At the DFT-r2SCAN level, trigonal Bi2Mg2Ca (No. 164) shows a volume of 30 Å3/atom. When it is measured, the volume is 29.57 Å³/atom (173 K, diffraction).
At the DFT (LDA) level, chalcopyrite MgSiAs2 shows a volume of 23 Å3/atom.
According to PET-OMAD-S (machine-learned potential), SnGe4Pb (P3m1) has a volume of 28 Å3/atom.
According to DFT-PBEsol, tetragonal AgLu2La (No. 99) has a volume of 27 Å3/atom.
At the DFT-HSE06 level, tetragonal BeCdSi2Bi4 (No. 82) shows a volume of 30 Å3/atom.
At the DFT-r2SCAN level, monoclinic GaSc2N3 (No. 15) shows a volume of 11 Å3/atom.
At the SevenNet-l3i5 (machine-learned potential) level, orthorhombic CaRb2I3Cl (No. 71) shows a volume of 45 Å3/atom.
According to optB88-vdW, orthorhombic IrCr2 (No. 63) has a volume of 13 Å3/atom.